Computed values

- SnSi5 [I-4m2], +2.4% uniaxial strain along [110]: PET-OMAD-S (machine-learned potential) average volume per atom 22.3 Å3/atom
- IrAgCu3 [Cm]: DFT-HSE06 average volume per atom 13.6 Å3/atom
- ZrNiCuAl [P-3m1]: DFT-HSE06 average volume per atom 14.9 Å3/atom
- MgGeN2 [R3m], -0.5% uniaxial strain along [0001]: AM05 average volume per atom 12.2 Å3/atom
- SiO2 [Ibam]: r²SCAN+D4 average volume per atom 12.6 Å3/atom [experimental value: SiO2 (P3221): volume = 12.56 Å³/atom (diffraction)]
- Al3PAs2 [P3m1], ε_[1-100] = -1%, uniaxial: GFN1-xTB (tight binding) average volume per atom 21.4 Å3/atom
- Sr2Fe2OSe2F2 [I4/mmm], at 12 GPa: DFT-HSE06 average volume per atom 15.3 Å3/atom
- Te4Sb3AsI4 [Cm]: HSE06+D3(BJ) average volume per atom 33.2 Å3/atom
- Hf2SnSSe5 [P3m1]: rev-vdW-DF2 average volume per atom 25.4 Å3/atom
- HfTi2IrAu2Al3 [Amm2]: TM average volume per atom 16.7 Å3/atom
- RuCd2 [P4/mmm]: DFT-r2SCAN average volume per atom 21.1 Å3/atom
- ZnIn2Te4 [I-4]: PET-OMAD-S (machine-learned potential) average volume per atom 32.7 Å3/atom
- Mg2CdHgZn2Te6 [P2]: PET-OMat-S (machine-learned potential) average volume per atom 29.8 Å3/atom
- beta-Al2TiO5 [Cmcm], ε_[001] = -2%, uniaxial: vdW-DF3-opt2 average volume per atom 10.2 Å3/atom
- Nb2Co3Ni3 [C222]: DFT-r2SCAN average volume per atom 12.2 Å3/atom
- RbLaS2 [R3m]: PET-MAD-S 1.6 (machine-learned potential) average volume per atom 31.0 Å3/atom [experimental value: RbLaS2 (R-3m): volume = 30.54 Å³/atom (293 K, diffraction)]